| compound | space group | functional | cell volume per atom [Å3/atom] | lab value |
|---|---|---|---|---|
| Sc3SnO | P4/mbm | DFT-r2SCAN | 17.7 | - |
| trigonal HgZnTe2 | P3m1, No. 156 | B1WC | 30.8 | - |
| orthorhombic EuMg2SiGe | Cmcm, No. 63 | DFT-PBEsol | 21.2 | - |
| monoclinic In2Al5GaP6Sb2 | Cm, No. 8 | DFT-r2SCAN | 23.8 | - |
| hexagonal magnesium oxide | P6_3mc, No. 186 | DFT-r2SCAN | 11.9 | MgO (Fm-3m): volume = 9.28 Å³/atom (77 K, diffraction) |
| cubic TiCo4Au | F-43m, No. 216 | DFT-PBEsol | 12.3 | - |
| orthorhombic In2Ga2PSb3 | Amm2, No. 38 | DFT-PBEsol | 29.2 | - |
| tetragonal Zr4TiN5 | I4/m, No. 87 | DFT-PBEsol | 11.4 | - |
| tetragonal Mg4In3Cd | P4/mmm, No. 123 | DFT-PBEsol | 22.0 | - |
| tetragonal RhPdBi4 | P4/mmm, No. 123 | optB88-vdW | 27.5 | - |
| monoclinic Ca3Nb2O8 | C2/m, No. 12 | DFT-r2SCAN | 14.6 | - |
| InSb3SeSTe4 | Pm | PET-OMAD-S+D3(BJ) (machine-learned potential) | 27.3 | - |